ordered Ga0.25Al0.75N (space group Pm, no. 6), -1% (010) biaxial strain; r²SCAN; cell volume per atom 10.5 Å^3/atom
Al2Ga4P3As3 (space group P1), -2% uniaxial strain along [010]; r²SCAN; cell volume per atom 21.3 Å^3/atom
Mn2CoNi (space group Fm-3m, no. 225), under an applied pressure of 6 GPa; GGA-PBEsol; cell volume per atom 11.2 Å^3/atom
Au2In3Sb (space group R3m), -1% biaxial strain in the (0001) plane; GGA-PBEsol; cell volume per atom 23.7 Å^3/atom
NaCl-type HfC, -3% [001] uniaxial strain; MACE-MPA-0 (machine-learned potential); cell volume per atom 12.4 Å^3/atom
ordered WS0.75Se1.25 (space group P3m1, no. 156), +1% (0001) biaxial strain; GFN1-xTB (tight binding); cell volume per atom 18.4 Å^3/atom
Sr2In2AlPb (space group P3m1), +2.4% uniaxial strain along [1-100]; DFT-LDA; cell volume per atom 28.0 Å^3/atom
MoFeB (space group Fmmm, no. 69); GGA-PBE; cell volume per atom 10.9 Å^3/atom
HfGeO4 (space group I41/a, no. 88), -1.5% [100] uniaxial strain; PET-OMat-S (machine-learned potential); cell volume per atom 10.5 Å^3/atom; vs experiment: unstrained HfGeO4 (I41/a): volume 10.34 Å³/atom (diffraction)
YAlO3 (space group R-3c), at 2 GPa; GGA-PBE; cell volume per atom 10.3 Å^3/atom; vs experiment: YAlO3 (P63/mmc) at ambient pressure: volume 12.34 Å³/atom (diffraction)
ThAu (space group Cmcm, no. 63), +1.5% (001) biaxial strain; MACE-MPA-0 (machine-learned potential); cell volume per atom 26.7 Å^3/atom
BaPd2PAs (space group P4mm, no. 99); rVV10; cell volume per atom 22.2 Å^3/atom
monoclinic InSe, +2.25% (010) biaxial strain; PBE+D3 (remark: doubtful: it relaxed to a cell whose proportions differ from the given one's by over 8%); cell volume per atom 28.9 Å^3/atom
TiPdZn2 (space group Fm-3m, no. 225); GGA-PBEsol; cell volume per atom 14.0 Å^3/atom
B2 AgMg (space group Pm-3m); GGA-PBE; cell volume per atom 18.5 Å^3/atom; vs experiment: volume 18.00 Å³/atom (diffraction)
SbGa2P2As (space group Imm2); PET-MAD-S 1.6 (machine-learned potential); cell volume per atom 24.3 Å^3/atom